Simulation summary

Compound & Space group & System & Method & Remark & net magnetic moment μ [μB/atom] & experiment \\
\hline
Ni3Pt & #166 & - & DFT-LDA & - & 0.53 & Ni0.75Pt0.25 (alloy): saturation moment per atom = 0.44 μB \\
W2MoReSe8 & #156 & uniaxial [1-100] strain of +1% & PBE+D3(BJ) & - & 0.03 & - \\
Pt2Re2S7Se & #156 & - & PBE+D3(BJ) & - & 0.05 & - \\
Cu2TaCo3 & #8 & - & r2SCAN meta-GGA & - & 0.63 & - \\
CoCu & #187 & - & r2SCAN+rVV10 & - & 0.89 & - \\
MgNiO2 & #12 & - & DFT (PBE) & doubtful & 0.17 & - \\
BaLuMn2O6 & Cmmm & - & r2SCAN meta-GGA & - & 0.70 & - \\
Co2OS & #166 & ferromagnetic & DFT (PBEsol) & - & 0.62 & - \\
TiVO4 & #119 & relaxed from the Imm2 structure & DFT-LDA & - & 0.14 & - \\
LaBCrO5 & #144 & - & PBE+U & - & 0.25 & - \\
Mn6OsPtN2 & #123 & - & DFT (PBE) & doubtful & 1.17 & - \\
CsMn2P2 & #139 & ε_biax = -1.6% in the (001) plane & DFT-LDA & - & 0.71 & - \\
La2TiInO6 & R-3 & - & DFT (PBE) & - & 0.10 & - \\
Ce2BiO2 & #139 & ε_biax = -3% in the (100) plane & DFT (PBEsol) & - & 0.21 & - \\
CaMn3V4O12 & #204 & - & DFT (PBE) & - & 0.95 & - \\
Ni & - & - & DFT (PBEsol) & - & 0.66 & saturation moment per atom = 0.616 μB \\
Cu2ZnSnO4 & #164 & - & DFT (PBEsol) & doubtful & 0.07 & - \\
Sc4Fe4Ge7 & Fmmm & - & DFT (PBE) & - & 0.17 & - \\
YMn2NbO6 & #14 & - & PBE+U & - & 0.00 & - \\
CuNi3 & #221 & under 4 GPa & LDA (VWN) & doubtful & 0.31 & - \\
GdSn3 & #123 & - & r2SCAN meta-GGA & - & 0.00 & - \\
Co4BC & #97 & - & DFT-LDA & - & 0.51 & - \\
MnZn4 & Im-3m & +2% uniaxial strain along [001] & revTPSS & not the ground state & 0.00 & - \\
IrCo & R-3m & -2.25% biaxial strain in the (0001) plane & PW91 & not the ground state & 0.69 & - \\
Cu4NiF7 & F-43m & - & r2SCAN meta-GGA & - & 0.25 & - \\
HfVTiO6 & #156 & under 15 GPa & DFT (PBEsol) & - & 0.11 & - \\
FeNi2Ge & #123 & ε_biax = +2% in the (001) plane & DFT-LDA & not the ground state & 0.59 & - \\
Gd3YNi4Sb4 & #215 & under 12 GPa & DFT (PBEsol) & - & 1.75 & - \\
half-Heusler IrMnSb & - & - & DFT (PBE) & - & 1.07 & saturation moment per atom = 1.27 μB (C1_b half-Heusler) \\
ilmenite-type MnSnO3 & - & under 12 GPa & PBE0 & - & 0.00 & - \\
Mn3Co3Pt2 & #99 & ε_biax = +2% in the (001) plane & DFT (PBE) & not the ground state & 2.11 & - \\
Ba2CoCuO6 & #164 & uniaxial [0001] strain of -4.5% & DFT (PBEsol) & - & 0.00 & - \\